First-principles data

W (Im-3m)
functional: vdW-DF3-opt2
volume: 15.9 Å3/atom
observed: volume = 15.85 Å³/atom (diffraction)